{"compound": "Ga₂B₂P₃Sb", "space_group": "R3m", "system": "+3% biaxial strain parallel to (0001)", "method": "HSE06 hybrid DFT", "average volume per atom [A^3/atom]": 18.4}
{"compound": "CuAu-type InCuS₂", "system": "-1% uniaxial deformation along [110]", "method": "HSE06 hybrid DFT", "average volume per atom [A^3/atom]": 21.4, "observed": "unstrained InCuS2 (I-42d): volume 21.04 Å³/atom (diffraction)"}